First-principles data

With HSE, we obtain for W2B in I4/mcm a V/N of 12.2 Å3/atom. Experiment gives it a volume of 12.26 Å³/atom (diffraction).
Calculations on 1T-PtTe$_2$ (+1% (0001) biaxial strain) with OFR2 yield a V/N of 24.8 Å3/atom. In the lab, unstrained PtTe2 (P-3m1) shows a volume of 24.43 Å³/atom (diffraction).